First-principles data

formula & space group & case & measured & method & result \\
\hline
monoclinic CoCr₂As₂O₁₀ & No. 14 & - & - & r²SCAN & maximum spin magnetic moment on a single atom 2.780 μB \\
Li3Fe3PdO8 & R-3m & +1.6% biaxial strain in the (0001) plane & - & revTPSS & maximum spin magnetic moment on a single atom 4.035 μB \\
rhombohedral BiFeO3 & R3c & -2.25% biaxial strain in the (0001) plane & unstrained BiFeO3 (rhombohedrally distorted perovskite, R3c): ordered moment = 4.11 μB (single crystal, for Fe) & SCAN & maximum spin magnetic moment on a single atom 3.947 μB \\
orthorhombic Y₅Fe₂Co₃Ga & No. 63 & - & - & GGA-PBE & maximum spin magnetic moment on a single atom 1.620 μB \\
orthorhombic CrAlO₂Cl₂ & No. 25 & +3% [010] uniaxial strain & - & LDA (VWN) & maximum spin magnetic moment on a single atom 2.578 μB \\
trigonal Ge₂TiSbTe₅ & No. 156 & -1% [112̄0] uniaxial strain & - & rev-vdW-DF2 & maximum spin magnetic moment on a single atom 0.810 μB; energy difference ΔE with respect to the unstrained lattice 0.573 meV per atom; stress along the uniaxial loading direction (positive for tension) -0.571 GPa \\
CeCo2Ge2 & I4/mmm & - & - & LDA (VWN) & maximum spin magnetic moment on a single atom 0.000 μB \\
tetragonal Eu₂ZnGa₆Pb₄ & No. 139 & - & - & PBE+U & maximum spin magnetic moment on a single atom 6.750 μB \\
orthorhombic EuRhAu₂Si₂ & No. 65 & - & - & PBE+U & maximum spin magnetic moment on a single atom 6.730 μB \\
HfCo4Cd8 & I4/mmm & - & - & GGA-PBE & maximum spin magnetic moment on a single atom 1.430 μB \\
monoclinic ordered Ba₀.₂₅Sr₀.₇₅CoF₄ & No. 8 & - & - & PBE+U & maximum spin magnetic moment on a single atom 2.800 μB \\
tetragonal WFeCu₂Sb₂ & No. 99 & +3% [110] uniaxial strain & - & GGA-PBE & maximum spin magnetic moment on a single atom 2.064 μB \\